Within PET-MAD-S 1.6+D3(BJ) (machine-learned potential), C₈H₇BrO₂Ru (P-1) is found to have an atomic volume of 11.8 Å³/atom. In the lab, it shows a volume of 12.71 Å³/atom (298 K, diffraction).
Ti₂CoAl₃ (R-3m) was studied in r²SCAN, where its crystal density equals 4.472 g/cc, its mean nearest-neighbor separation equals 2.582 angstrom, its a equals 5.066 angstrom, its cell parameter along the c axis equals 11.81 angstrom and its average nearest-neighbor distance at the 16-coordinate Ti site equals 2.955 angstrom.